First-principles data

Within GGA-PBEsol, trigonal PdNiIn2Bi (P3m1) (+0.75% equibiaxial strain in (10-10)) is found to have an atomic volume of 20 Å3/atom.
Within GGA-PBEsol, Ba2AuO2Br (R-3m) is found to have an atomic volume of 27 Å3/atom.
Within PET-OMat-S (machine-learned potential), Ge6SnSi3C6 (Pm) (+1% biaxial strain in the (001) plane) is found to have an atomic volume of 15 Å3/atom.
Within r²SCAN, trigonal Ca3Sc3Sn2TaO14 (P321) is found to have an atomic volume of 14 Å3/atom.
orthorhombic Ta3Rh (Cmcm) was studied in PET-OMat-S (machine-learned potential), where its atomic volume equals 17 Å3/atom.
In experiments on C4H4Cl2HgN2O (P21/c) at ambient pressure, the volume is 13.60 Å³/atom (295 K, diffraction). Within rVV10, monoclinic C4H4Cl2HgN2O (P21/c) (at p = 3 GPa) is found to have an atomic volume of 12 Å3/atom.
orthorhombic CdHg3ZnSe5 (Imm2) was studied in r²SCAN, where its atomic volume equals 28 Å3/atom.
tetragonal Ti5WNi4 (P4/mmm) was studied in MACE-MPA-0 (machine-learned potential), where its atomic volume equals 14 Å3/atom.
tetragonal Ni3Cu5 (P4mm) was studied in r²SCAN, where its atomic volume equals 11 Å3/atom.
Within BEEF-vdW, orthorhombic RhNiAgRu3 (Amm2) is found to have an atomic volume of 14 Å3/atom.
hexagonal Cs2Zn2AsP (P-6m2) was studied in TPSS, where its atomic volume equals 30 Å3/atom.
tetragonal AgCu2Cl4 (P-42m) (at p = 2 GPa) was studied in GFN1-xTB (tight binding), where its atomic volume equals 24 Å3/atom.
Experiment gives C2H6O6 (P21/c) at ambient pressure a volume of 8.75 Å³/atom (100 K, diffraction). Within optPBE-vdW, monoclinic C2H6O6 (P21/c) (at p = 3 GPa) is found to have an atomic volume of 8 Å3/atom.
rhombohedral CsMnF6 (R-3m) was studied in MACE-MPA-0 (machine-learned potential), where its atomic volume equals 20 Å3/atom.
Measurements on AgAlO2 (P63/mmc) find a volume of 11.09 Å³/atom (diffraction). hexagonal AgAlO2 (P63/mmc) was studied in WC, where its atomic volume equals 11 Å3/atom.
Within rVV10, monoclinic C5F3BrOS (P21/c) (remark: doubtful: it relaxed to a cell whose proportions differ from the given one's by over 8%) is found to have an atomic volume of 16 Å3/atom.
orthorhombic Ca2CdTe3 (Immm) was studied in LDA, where its atomic volume equals 29 Å3/atom.
GdNiAl4Ge2 (R-3m) was studied in MACE-MPA-0 (machine-learned potential), where its atomic volume equals 19 Å3/atom.
In the lab, unstrained NiO (Fm-3m) shows a volume of 9.11 Å³/atom (diffraction). rhombohedral NiO (R-3m) (+0.75% [1-100] uniaxial strain) was studied in GGA-PBEsol, where its atomic volume equals 9 Å3/atom.
Within r²SCAN, trigonal In5AlN4P2 (P3m1) (-1% [11-20] uniaxial strain) is found to have an atomic volume of 18 Å3/atom.
rhombohedral Al7PAs4Sb2 (R3m) was studied in BEEF-vdW, where its atomic volume equals 25 Å3/atom.
As measured, UCu2Si2 (I4/mmm) has a volume of 15.75 Å³/atom (diffraction). Within PET-OMat-S (machine-learned potential), tetragonal UCu2Si2 (P4/nmm) is found to have an atomic volume of 16 Å3/atom.
Within GGA-PBEsol, rhombohedral Y2ScRu9 (R-3m) is found to have an atomic volume of 16 Å3/atom.
Within r²SCAN, MnTeS2 (R-3m) (-2% biaxial strain in the (0001) plane) (remark: doubtful) is found to have an atomic volume of 21 Å3/atom.